First-principles data

HSE06 hybrid DFT run on Ba7B4S13 in No. 15 finished: calculated smallest direct gap = 3.48 eV, theoretical density = 3.75 g/cc, E_hull (compound itself excluded from the hull) = -4 meV per atom
DFT (PBEsol) run on Co7Ni3 in Amm2 finished: theoretical density = 9.40 g/cc, E_hull (compound itself excluded from the hull) = 30 meV per atom, N(E_F) = 1.05 per eV per atom
r2SCAN meta-GGA run on Ba2Sn in Pnma finished: calculated E_g = 0.25 eV
r2SCAN meta-GGA run on GeIrS in No. 14, (100) face finished: ionization potential = 5.59 eV
MPB, on r²SCAN with the gap of HSE06 run on NaBa2Nb5O15 in No. 100 finished: smallest centre-to-centre separation of a waveguide pair at λ = 450 nm = 634 nm
r2SCAN meta-GGA run on CuZn2GaTe4 in No. 121 finished: theoretical density = 5.75 g/cc, E_hull (compound itself excluded from the hull) = 5 meV per atom, crystal binding energy relative to isolated atoms = 2.80 eV per atom
r²SCAN+rVV10 run on Sr3Ge2P4 in No. 14 finished: static relative permittivity = 15.2
r2SCAN meta-GGA run on Sc4RhIn in No. 216 finished: formation energy per atom = -0.59 eV per atom
r2SCAN meta-GGA run on La5Bi4Se in No. 71 finished: theoretical density = 7.58 g/cc, E_hull (compound itself excluded from the hull) = 12 meV per atom, crystal binding energy relative to isolated atoms = 4.62 eV per atom, N(E_F) = 0.31 per eV per atom
HSE06 hybrid DFT run on ZnSe in P63mc finished: 300 K lattice thermal conductivity (LTC) along a from the Peierls–Boltzmann equation using HSE06 = 15.55 W/mK, κ_ph,b (300 K, HSE06 BTE) = 15.55 W/mK, lattice thermal conductivity along the c axis at room temperature (BTE, HSE06) = 12.21 W/mK, phonon MFP at 50% of cumulative κ_L at room temperature from the HSE06 Boltzmann transport equation = 112.9 nm, isotopically pure mean κ_L at room temperature (HSE06, BTE) = 15.22 W/mK, proportion of heat-carrying phonon scattering due to 4-phonon interactions at room temperature (Peierls-Boltzmann equation, HSE06 hybrid functional) = 14.2 %; vs measured: ZnSe (F-43m): thermal conductivity 18 W/(m K) (300 K, CVD material), thermal conductivity 18 W/(m K) (polycrystal, CVD)
HSE06 hybrid DFT run on triclinic Ag2Mo2O7 finished: calculated E_g = 2.98 eV; vs measured: band gap 2.63 eV (diffuse reflectance)
r2SCAN meta-GGA run on delta-TaN finished: theoretical density = 15.24 g/cc, E_hull (compound itself excluded from the hull) = 397 meV per atom, crystal binding energy relative to isolated atoms = 7.33 eV per atom, N(E_F) = 0.37 per eV per atom; vs measured: density 15.6 g/cm³ (δ, fcc); TaN (hexagonal, P-62m): cohesive energy 7.8 eV per atom (atomization enthalpy at 298 K, thermochemical cycle)
a fit to the RPA's screening (on r²SCAN's bands) run on cubic BaF2 in No. 225 finished: screening parameter μ = 1.39 Å⁻¹
r²SCAN+rVV10 run on MgZn2Te3 in No. 9 finished: average volume per atom = 29.8 A^3/atom
HSE06, with r²SCAN's spin-orbit correction run on hawleyite (CdS) finished: calculated photodiode band gap = 2.13 eV
r²SCAN+rVV10 run on Tb5Te7 in No. 12 finished: theoretical density = 7.29 g/cc, E_hull (compound itself excluded from the hull) = 30 meV per atom, N(E_F) = 0.21 per eV per atom
Boltzmann equation in r²SCAN+U run on HfVO4 in No. 12 finished: proportion of κ_lat due to intermode phonon tunnelling at room temperature (Boltzmann transport, r²SCAN+U) = 4.35 %, mean relative phonon linewidth at room temperature (r2SCAN+U) = 2.3 %
r²SCAN+rVV10 run on monoclinic N2O4 in No. 14, (110) face finished: surface formation energy = 0.16 J/m2
HSE06 hybrid DFT run on AgGaSnS4 in No. 82 finished: hole Fermi surface complexity factor (HSE06) = 10.9, smallest eigenvalue of the HSE06 hole effective mass tensor = 1.82 m0, HSE06-calculated hole mass m_h along the highest-mass direction = 2.39 m0, min[E_VB1(k) − E_VB2(k)] for the top two valence bands near the VBM (HSE06) = 0.01 eV, assured hole Fermi surface complexity factor (HSE06) = 3.9, assured hole DOS mass m_dh calculated with the HSE06 hybrid functional = 3.73 m0
r²SCAN+rVV10 run on YWN2 in P-1 finished: calculated E_g = 0.12 eV
r2SCAN meta-GGA run on ordered MgSe0.5S0.5 in No. 115 finished: theoretical density = 2.71 g/cc, E_hull (compound itself excluded from the hull) = 26 meV per atom, crystal binding energy relative to isolated atoms = 3.77 eV per atom
r²SCAN, harmonic run on Ta3N5 in Cmcm finished: lowest optical phonon frequency ω_opt(Γ) in r2SCAN (< 0 if imaginary) = 87 cm⁻¹, r2SCAN frequency of the highest-lying Γ phonon before the LO-TO correction = 898 cm⁻¹, lowest r2SCAN phonon frequency at zone-boundary points q = G/2 (negative if imaginary) = 54 cm⁻¹, max. imag. phonon freq. (r2SCAN, listed as negative, 0 if none) = 0 cm⁻¹, highest frequency in the r²SCAN phonon dispersion = 954 cm⁻¹, mean vibrational frequency from the r²SCAN functional = 401 cm⁻¹; vs measured: Ta3N5 (orthorhombic Ta3N5, Cmcm): highest zone-centre phonon 910 cm⁻¹ (film, 300 K, Raman spectroscopy)
r2SCAN meta-GGA run on Na6InSn2 in No. 166 finished: theoretical density = 3.05 g/cc, E_hull (compound itself excluded from the hull) = 21 meV per atom, crystal binding energy relative to isolated atoms = 1.93 eV per atom, N(E_F) = 0.34 per eV per atom
HSE06 hybrid DFT run on cotunnite HfO2 in Pnma finished: 300 K lattice thermal conductivity (LTC) along a from the Peierls–Boltzmann equation using HSE06 = 7.36 W/mK, κ_ph,b (300 K, HSE06 BTE) = 8.20 W/mK, lattice thermal conductivity along the c axis at room temperature (BTE, HSE06) = 5.73 W/mK, phonon MFP at 50% of cumulative κ_L at room temperature from the HSE06 Boltzmann transport equation = 9.8 nm, isotopically pure mean κ_L at room temperature (HSE06, BTE) = 7.12 W/mK, proportion of heat-carrying phonon scattering due to 4-phonon interactions at room temperature (Peierls-Boltzmann equation, HSE06 hybrid functional) = 9.4 %; vs measured: HfO2 (phase not stated): thermal conductivity 1.67 W/(m K) (311 K), thermal conductivity 1.14 W/(m K) (298 to 698 K)